r²SCAN predicts that Mg22Ti6O27 (magnesium titanium oxide) [No. 10] has a cell volume per atom of 9.5 Å³ per atom.
HSE gives LiY7Cu16O32 (lithium yttrium copper oxide) [No. 3] a cell volume per atom of 10.8 Å³ per atom.
r2SCAN+rVV10 gives Cs2Pb2Se3 (cesium lead selenide) [No. 198] a cell volume per atom of 36.4 Å³ per atom.
HSE06+D3 predicts that GeSi4 [No. 160] has a cell volume per atom of 20.0 Å³ per atom.
r²SCAN gives Ag2ZnSnS4 (silver zinc tin sulfide) [No. 121] a cell volume per atom of 22.9 Å³ per atom.
HSE gives AgScV2O7 (silver scandium vanadium oxide) [No. 14] a cell volume per atom of 15.2 Å³ per atom.
HSE predicts that HfGe7O16 [P2] has a cell volume per atom of 16.9 Å³ per atom.
HSE gives Ba2V2O7 (barium pyrovanadate) [No. 2] a cell volume per atom of 16.7 Å³ per atom.
r²SCAN gives tetragonal zircon BVO a cell volume per atom of 14.3 Å³ per atom. Experiment gives it a volume of 14.63 Å³/atom (diffraction).
r²SCAN predicts that Zn7CoSe8 (zinc cobalt selenide) [No. 216] has a cell volume per atom of 22.6 Å³ per atom.
r²SCAN gives CaBe2Ge2-type PrNi2As2 a cell volume per atom of 16.7 Å³ per atom.
r²SCAN predicts that CaYHf3N5 (calcium yttrium hafnium nitride) [No. 160] has a cell volume per atom of 12.7 Å³ per atom.
r²SCAN gives CaBi2O6 (calcium bismuth oxide) [No. 162] a cell volume per atom of 14.7 Å³ per atom.
r2SCAN+rVV10 predicts that CsHf4ON5 [No. 166] has a cell volume per atom of 16.3 Å³ per atom.
r2SCAN+U gives Ba4Mn3Cr(SO4)8 [C2] a cell volume per atom of 14.4 Å³ per atom.
r2SCAN+U gives RaCu2O4 [P4/mnc] a cell volume per atom of 16.7 Å³ per atom.
r²SCAN gives MgIrO4 (magnesium iridium oxide) [No. 14] a cell volume per atom of 10.8 Å³ per atom.
r²SCAN predicts that Nb3Ge (niobium-germanium) [No. 1] has a cell volume per atom of 17.6 Å³ per atom. Measurements on Nb3Ge (Pm-3n) find a volume of 17.25 Å³/atom (diffraction).
LDA gives NbPd intermetallic [No. 62] a cell volume per atom of 15.6 Å³ per atom.
r2SCAN+rVV10 predicts that CsCl-type LaTl [No. 221] has a cell volume per atom of 30.8 Å³ per atom. Experiment gives it a volume of 30.49 Å³/atom (diffraction).
r²SCAN predicts that Cs2AgSbTe4 [No. 70] has a cell volume per atom of 42.3 Å³ per atom.
r2SCAN+rVV10 gives Na2HfTe3 (sodium hafnium telluride) [No. 148] a cell volume per atom of 29.2 Å³ per atom.
r2SCAN+U predicts that CuMn2O4 (copper manganite) [No. 74] has a cell volume per atom of 10.5 Å³ per atom. Experimentally, CuMn2O4 (Fd-3m) has a volume of 10.25 Å³/atom (diffraction).
r²SCAN gives Ta3GaC2 [P63/mmc] a cell volume per atom of 13.1 Å³ per atom.